r²SCAN+U predicts that Ni₅OF₈ (space group C2/m, no. 12) has a bulk modulus B0 of 72 GPa.

r2SCAN meta-GGA predicts that NaLaVO4 (space group P4/nmm) has a bulk modulus B0 of 123 GPa.

r2SCAN meta-GGA gives Y₃Zn₄Si₄ (space group Immm, no. 71) a bulk modulus B0 of 95 GPa.

r2SCAN meta-GGA predicts that Na₂CdO₂ (space group C2/c, no. 15) has a bulk modulus B0 of 60 GPa.

r²SCAN+rVV10 predicts that ordered LiIn₂Ga₀.₅Al₀.₅Sb₂Te₂ (space group P-42m, no. 111) has a bulk modulus B0 of 37 GPa.

r²SCAN+rVV10 predicts that CsCuSnO₃ (space group C2/c, no. 15) has a bulk modulus B0 of 33 GPa.

In experiments on GeSe (Pnma), the bulk modulus is 37.9 GPa. r²SCAN+D4 gives germanium selenide (space group Pmn2₁, no. 31) a bulk modulus B0 of 19 GPa.

r2SCAN meta-GGA predicts that NiCo₃Sn₆Te₆ (space group R-3, no. 148) has a bulk modulus B0 of 73 GPa.

r²SCAN+rVV10 gives Y3O4 (space group P-3m1) a bulk modulus B0 of 75 GPa.

r2SCAN meta-GGA gives RbHf₄Zr₂N₇ (space group R-3m, no. 166) a bulk modulus B0 of 194 GPa.

r2SCAN meta-GGA predicts that Nb2Ni5Pd (space group P21/m) has a bulk modulus B0 of 225 GPa.

r²SCAN+rVV10 predicts that InNbO₃ (space group P2₁/c, no. 14) has a bulk modulus B0 of 65 GPa.

r2SCAN meta-GGA gives KAg₃GaTa₃O₁₂ (space group R-3, no. 148) a bulk modulus B0 of 199 GPa.

r2SCAN meta-GGA gives BiAlSn₆O₁₆ (space group C2/m, no. 12) a bulk modulus B0 of 198 GPa.

r2SCAN meta-GGA predicts that Nb4CN4 (space group I4/m) has a bulk modulus B0 of 264 GPa.

r²SCAN+rVV10 gives La5Al4Br4 (space group I4/mcm) a bulk modulus B0 of 53 GPa.

r2SCAN meta-GGA gives FeCo₃Pt₂ (space group P4/mmm, no. 123) a bulk modulus B0 of 220 GPa.

r2SCAN meta-GGA predicts that AuCu3-type GdSn₃ has a bulk modulus B0 of 62 GPa.

r2SCAN meta-GGA predicts that YFe4Ge2 (space group P42/mnm) has a bulk modulus B0 of 124 GPa.

r²SCAN+U gives NaLaCo₂O₅ (space group P2₁2₁2₁, no. 19) a bulk modulus B0 of 117 GPa.

r2SCAN meta-GGA gives delafossite PrCuO₂ a bulk modulus B0 of 114 GPa.

r2SCAN meta-GGA predicts that Hf3NiPt2 (space group Cmcm) has a bulk modulus B0 of 181 GPa.

r2SCAN meta-GGA gives BaZr4Tc3As (space group P4/nmm) a bulk modulus B0 of 42 GPa.

r2SCAN meta-GGA predicts that Co16B15 (space group Cm) has a bulk modulus B0 of 296 GPa.

r2SCAN meta-GGA gives Hf₂Cd₂N (space group P-3m1, no. 164) a bulk modulus B0 of 121 GPa.

r2SCAN meta-GGA predicts that NiCoRh4O8 (space group F-43m) has a bulk modulus B0 of 202 GPa.

r2SCAN meta-GGA gives sodium cerate (space group C2/c, no. 15) a bulk modulus B0 of 69 GPa.

r2SCAN meta-GGA predicts that AlHfF₇ (space group P2₁/c, no. 14) has a bulk modulus B0 of 107 GPa.

r²SCAN+rVV10 gives CsAsSeS5 (space group P21/m) a bulk modulus B0 of 13 GPa.

r²SCAN+U gives Li₇Ti₄O₁₂ (space group P2/m, no. 10) a bulk modulus B0 of 102 GPa.

r2SCAN meta-GGA gives Na₃SrTaO₅ (space group P-1, no. 2) a bulk modulus B0 of 70 GPa.

GGA-PBEsol predicts that ThPdSiO (space group P4/nmm) has a bulk modulus B0 of 146 GPa.